Calculated properties

Task: estimate the r²SCAN result for BiPbZr6 (P-4m2).
Answer: max. atomic moment 0.22 Bohr magnetons, magnetisation μ0M 0.07 T, magnitude of the spin polarization at the Fermi level 0.0 % and magnetic energy difference ΔE = E_other − EFM (lowest-energy other order) 4 meV per magnetic atom

Task: estimate the r²SCAN result for GaHg2TlSe4 (I222).
Answer: D_calc 6.99 g cm⁻³, E_compound − E_competing phases 14 meV per atom and cohesive energy 2.46 eV atom⁻¹

Task: estimate the r²SCAN result for Zn4Ni5Co4La (I4/mcm).
Answer: D_calc 8.36 g cm⁻³, cohesive energy 3.86 eV atom⁻¹ and electronic density of states at the Fermi level N(EF) 0.652 per eV per atom

Q: What does r²SCAN give for Mo2S3 (molybdenum sesquisulfide) (P21/m) (remark: the magnetic order is undecided)?
A: The magnetic moment per atom is 0.03 μB per atom.

Q: What does HSE06 give for KCaI3 (potassium calcium iodide) (Cmcm)?
A: The calculated bandgap energy is 4.62 eV.

Task: estimate the PBE result for RuLuSi (Pnma).
Answer: cell volume per atom 17.3 Å^3/atom

Q: What does r²SCAN give for Rb(HF)F·H2O (Cc)?
A: The cell volume per atom is 12.5 Å^3/atom.

Q: What does rev-vdW-DF2 give for N4H4Cl4 (P-1)?
A: The ΔEf is -0.05 eV atom⁻¹.

Q: What does PBE give for TaHfAlO6 (P-31c)?
A: The D_calc is 8.12 g cm⁻³ and the cohesive energy is 7.06 eV atom⁻¹.

Task: estimate the r²SCAN+U result for RhFeO4 (I41md).
Answer: D_calc 6.01 g cm⁻³ and electronic density of states at the Fermi level N(EF) 0.256 per eV per atom

Task: estimate the r²SCAN result for Mn2CsAsPo (I4mm).
Answer: cell volume per atom 30.6 Å^3/atom

Task: estimate the HSE06 result for Bi3YO4S2 (Cm).
Answer: calculated Eg (direct) 2.78 eV

Task: estimate the PBE result for double perovskite VLa2LiO6.
Answer: magnetic moment per atom 0.00 μB per atom

Q: What does PBE give for HfOTe (P4/nmm)?
A: The magnetic moment per atom is 0.00 μB per atom.

Q: What does r²SCAN+U give for Pb2NiWO6 (lead nickel tungstate) (Fm-3m)?
A: The magnetic moment per atom is 0.00 μB per atom.

Q: What does PBE give for KMnCrF6 (F-43m)?
A: The max. atomic moment is 4.11 Bohr magnetons, the magnetisation μ0M is 0.70 T and the magnetic energy difference ΔE = E_other − EFM (lowest-energy other order) is 14.4 meV per magnetic atom.

Task: estimate the r²SCAN result for Pt4KSiAs2 (P4/mmm).
Answer: ΔEf -0.61 eV atom⁻¹

Q: What does r²SCAN give for Ti4InSnN2 (P-6m2)?
A: The magnetic moment per atom is 0.00 μB per atom.

Task: estimate the PBE result for BeCaGe (P4/nmm).
Answer: D_calc 3.59 g cm⁻³, E_compound − E_competing phases 71 meV per atom, cohesive energy 3.50 eV atom⁻¹ and electronic density of states at the Fermi level N(EF) 0.16 per eV per atom

Q: What does r²SCAN give for Fe2SiSe4 (I-42m)?
A: The ΔEf is -0.33 eV atom⁻¹.

Q: What does r²SCAN give for SnRhHf (P-62c)?
A: The ΔEf is -0.77 eV atom⁻¹.

Task: estimate the r²SCAN result for USc4N5 (I4/mmm).
Answer: D_calc 6.68 g cm⁻³, E_compound − E_competing phases 51 meV per atom, cohesive energy 6.55 eV atom⁻¹ and electronic density of states at the Fermi level N(EF) 0.27 per eV per atom

Task: estimate the r²SCAN result for HfPdGe (P63mc).
Answer: cell volume per atom 17.4 Å^3/atom

Task: estimate the PBE result for BaAg2S2 (P-3m1).
Answer: cell volume per atom 24.4 Å^3/atom
When BaAg2S2 (P-3m1) is measured, the volume is 23.97 Å³/atom (diffraction).